M08-SO run on Rb2NiBrCl2I (Amm2), lattice fixed to that of Rb2PdBrCl2I finished: computed energy gap = 5.58 eV
HSE06 hybrid DFT run on YTaN2O (Pmc21), under 20 GPa finished: computed energy gap = 1.79 eV [experiment: YTaN2O (alloy, Pnma) at ambient pressure: band gap = 2.1 eV (diffuse reflectance)]
DD-r²SCANH run on BaPb2Te3 (P-3m1), +1% biaxial strain in the (0001) plane, other dimensions held finished: computed energy gap = 1.84 eV
DD-RSH-CAM run on Be2F3I (Cm) finished: computed energy gap = 8.50 eV
DFT (PBEsol) run on Hf5AlRh4 (P4/mmm), under 1.5 GPa finished: computed energy gap = 0.00 eV
optB86b-vdW run on Rh3Co2 (R-3m) finished: computed energy gap = 0.00 eV
HSE06 hybrid DFT run on U3ReO12 (Im-3m), biaxially strained by +2.25% in the (110) plane, cell otherwise fixed (remark: doubtful) finished: computed energy gap = 0.23 eV
HSE06 hybrid DFT run on AgIn2PSe2 (I-4m2) finished: computed energy gap = 0.85 eV
MS1 run on PtNi3Se6 (R3) finished: computed energy gap = 0.00 eV
WC run on Al6MoO12 (R-3) finished: computed energy gap = 2.40 eV
rev-vdW-DF2 run on HfZr2S6 (P-31m) finished: computed energy gap = 0.78 eV
vdW-DF2 run on HfZrMo4O16 (C2) finished: computed energy gap = 2.96 eV
HSE06 hybrid DFT run on Ba4SbTe2I (P2) finished: computed energy gap = 1.15 eV
evGW@r²SCAN run on Ga6AsSb5 (C222) finished: computed energy gap = 0.91 eV
HSE06 hybrid DFT run on MgIrRhAl (F-43m) finished: computed energy gap = 0.00 eV
r²SCAN+D3(BJ) run on Hf5S6Te4 (P3m1), biaxially strained by +2.25% in the (0001) plane, cell otherwise fixed finished: computed energy gap = 0.17 eV
HISS run on FePdCu2 (I-4m2), ↑↑↓ finished: computed energy gap = 0.00 eV
B3PW91 run on SnY4S7 (P-3m1) finished: computed energy gap = 2.54 eV
HSE06 hybrid DFT run on AuIn2Bi (R3m), lattice fixed to that of AgIn2Bi finished: computed energy gap = 0.00 eV
HSE06 hybrid DFT run on Ta11Mo (Immm) finished: computed energy gap = 0.00 eV
LAK run on MnP-type zirconium monotelluride, under 1 GPa finished: computed energy gap = 0.00 eV
HSE06 hybrid DFT run on cubic perovskite rubidium lead trichloride finished: computed energy gap = 2.81 eV
PBEsol+DMFT run on Ca3Fe2O5Br2 (I4/mmm), ε_biax = -1.5% in the (001) plane finished: computed energy gap = 1.91 eV
DFT (PBEsol) run on AlCuS2 (R-3m) finished: computed energy gap = 1.34 eV [experiment: AlCuS2 (chalcopyrite): band gap = 3.5 eV (approximate)]
vdW-DF-cx run on Zr6Co4AgAu (I4/mmm) finished: computed energy gap = 0.00 eV
HSE06 hybrid DFT run on Ru3CuAl4 (Cmmm) finished: computed energy gap = 0.00 eV
HSE06 hybrid DFT run on Ca3MgMo4O16 (C2) finished: computed energy gap = 4.16 eV
HSEsol run on Mn2IrCo2PtAl2 (P-4m2) finished: computed energy gap = 0.00 eV
WC run on R-Nb2O5 (C2/m) finished: computed energy gap = 2.33 eV [experiment: Nb2O5 (orthorhombic, Pbam): band gap = 3.5 eV]
HSE06 hybrid DFT run on MgCdHg2Se4 (P3m1), P3m1-ordered, unlike-pair fraction 10% finished: computed energy gap = 0.57 eV
r2SCAN meta-GGA run on SbPSe (P4/nmm) finished: computed energy gap = 0.00 eV
PBEsol+DMFT run on Pb2FeWO6 (Fm-3m) finished: computed energy gap = 0.95 eV